| Formula | Space group | System | Functional | V/N [Å³ per atom] | expt. |
|---|---|---|---|---|---|
| CdI2-type SiS2 | - | ISPIN = 1 | r2SCAN+rVV10 | 18.3 | SiS2 (I-42d): volume 21.34 Å³/atom (diffraction) |
| Ge2WSe7 | P2 | - | r2SCAN+rVV10 | 26.3 | - |